DFT results

According to rev-vdW-DF2, a neutral S vacancy (site 2 of 4) in ordered Sn0.25Ge0.75S (Pm, no. 6) (32 atoms per supercell, pure elements as reference) has a defect formation energy of 2.49 eV.
According to Stillinger-Weber (force field), Cd2Hg2Te5Zn (R3m, no. 160) has a shear modulus (Hill average) of 17.45 GPa, a Young's modulus (Hill average) of 46.34 GPa, an elastic constant C11 of 73.02 GPa, an elastic constant C12 of 33.96 GPa, an elastic constant C13 of 30.13 GPa and an elastic constant C33 of 70.15 GPa.
At the PBE level, the (010) surface of Ga3PAs2 (Imm2) (12.0 Å film) shows an electron affinity of 3.95 eV.
According to MACE-MPA-0+D3(BJ) (machine-learned potential), a (100)-oriented layered perovskite KLaO4Ti surface (5.7 Å slab) has a surface energy of 1.18 J/m2.
In experiments on AuBe (P213), the band gap is 0 eV (a metal, no gap). At the AM05 level, FeSi-type AuBe shows a calculated band gap of 0.00 eV.
According to rSCAN, a (111) film of Mg2Ge (about 11 Å thick) has an electron affinity of 2.68 eV.
According to PBEsol, F4O8Sb3Ta (Fmmm, no. 69) has a calculated band gap of 0.53 eV.
At the PBEsol level, a neutral Fe vacancy (site 3 of 3) in Fe7Ru (P-6m2, no. 187) (periodic cell with 24 atoms) (remark: doubtful: the cells may be in different spin or electronic states, so their differences needn't come from the stated change) shows a density of states within about 0.4 eV of the Fermi level of 1.232 states/eV per atom.